Simulation summary

* ordered Ga0.2Al0.8N (space group C2/m): SevenNet-0 (machine-learned potential) volume 8.5 Å³/atom
* NbPS (space group Immm): SevenNet-0 (machine-learned potential) volume 16.9 Å³/atom; vs measured: volume = 16.08 Å³/atom (diffraction)